MoPt2-type Ni₂V, +3.6% biaxial strain parallel to (001) by PET-OMAD-S (machine-learned potential) => mean atomic volume 11.5 A^3/atom [lab value: unstrained Ni2V (Immm): volume = 11.57 Å³/atom (diffraction)]
C6H4BClF3NO2 [C2/c] by N12-SX => theoretical bandgap 4.96 eV
CuMg₂S₄Sc [I4̄2m] by DFT (r2SCAN) => elastic Debye temperature θ_D 316.0 K
IrMo₈Nb₄Rh₃ [Cm], +3% (001) biaxial strain, out-of-plane dimension fixed by SevenNet-0 (machine-learned potential) => elastic strain energy 47.88 meV per atom, mean biaxial stress (tension positive) 14.73 GPa
MnPtSi₂ [P2₁] by SOGGA (remark: doubtful: it includes the strain energy of another functional's geometry) => E_form -0.57 eV atom⁻¹
As₂BaLaPd₂ [P3̄m1] by DFT-PBEsol => mean atomic volume 23.5 A^3/atom
HfY₅Zn₆ [Immm] by r2SCAN+D3(BJ) (remark: doubtful: it includes the strain energy of another functional's geometry) => E_form -0.34 eV atom⁻¹
RhMn3Ag2 [Pm] by optB88-vdW (remark: doubtful: it includes the strain energy of another functional's geometry) => E_form 0.21 eV atom⁻¹
Pd₃Se₆SnTe₂ [P1] by DFT-PBEsol => electronic DOS in a window of about ±0.4 eV centered on the Fermi energy 0.403 states/eV per atom
LaMg₂Si₂ [P3̄m1] by SevenNet-0 (machine-learned potential) => mean atomic volume 24.8 A^3/atom
Ca2Ga2O5 [Ima2], +2.4% uniaxial strain along [010], other dimensions held by HSEsol => theoretical minimum direct energy gap 3.582 eV, median of the optical transition energies 10.53 eV
Ba₂In₄IrPt [Amm2] by optPBE-vdW (remark: doubtful) => electronic DOS in a window of about ±0.2 eV centered on the Fermi energy 0.431 states/eV per atom